- (110) CoPd2Se2 surface (Ibam, orthorhombic), outermost layer a half layer of Se, subsurface 2 Pd: r²SCAN work function 4.78 eV
- (01-12) Ba2CoRhGa6 surface (R-3m, rhombohedral), outermost layer a half layer of Ba, subsurface 2 Ga: r²SCAN work function 2.94 eV
- (11-20) Ni2Si surface (P-62m, hexagonal), outermost layer 2 Ni, subsurface 3 Si: r²SCAN work function 4.78 eV; vs measured: Ni2Si (Pnma): work function 4.94 eV
- (001) PtSn4 surface (Ccce, orthorhombic), outermost layer 2 Sn, subsurface Pt: r²SCAN work function 4.36 eV; vs measured: PtSn4 (orthorhombic PtSn4, Ccce): work function 4.7 eV (film, (010) face, photoemission secondary electron cut-off)
- (001) CaLaIr2Ga surface (Imm2, orthorhombic), outermost layer La, subsurface Ir2Ga: r²SCAN work function 1.99 eV
- Ni4Ge3Si (Pm), (001) surface, ending in Ge over Ni, Ni and Si: r²SCAN work function 4.56 eV
- (001) ZrCuSiP surface (P4/nmm, tetragonal), outermost layer P, subsurface Zr: r²SCAN work function 5.26 eV
- (001) Ba3Lu2O7 surface (I4/mmm, tetragonal), outermost layer O, subsurface Ba: r²SCAN work function 3.33 eV